C5H4OS3 (P21/c): calculated and measured properties

### Volume
| source | value | notes |
|---|---|---|
| r²SCAN+rVV10 | 12.07 Å³/atom | calculated |
| measured | 12.87 Å³/atom | 294 K, diffraction |